Mg₂MnWO₆ (R3, no. 146) by r2SCAN+U, Reuss's bound at 300 K -> r2SCAN+U Reuss bulk modulus BR at 300 K 138.2 GPa
wolframite-type MgWO4 (P2/c) by r2SCAN+U, Reuss's bound at 300 K -> r2SCAN+U Reuss bulk modulus BR at 300 K 141.9 GPa; vs observed: bulk modulus = 160 GPa (wolframite, powder, high-pressure x-ray diffraction)